compound  symmetry  case  functional  result  experimental value
NaHS  #129  -  DFT-PBE  ρ_calc 1.40 g/cc; cohesive energy per atom 2.82 eV per atom  NaHS (R-3m): density 1.79 g/cm³ (given as specific gravity)
MnCr2O4  #227  double counting: following, kelvin: 600  PBEsol+DMFT at 600 K, paramagnetic  Eg (DMFT, paramagnetic) 2.8 eV; maximum single-axis long-lived local moment of the paramagnetic phase from DMFT 4.8 Bohr magnetons; largest instantaneous local magnetic moment along one axis from DMFT 4.83 Bohr magnetons  MnCr2O4 (Fd-3m): band gap 2.5 eV (single crystal, 10 K, optical conductivity onset from reflectivity)
Lu2AsS  #141  -  DFT-r2SCAN  ΔEf -1.9 eV per atom  -
La2GaSi2  #71  -  DFT-r2SCAN  atomic volume 24 A^3/atom  -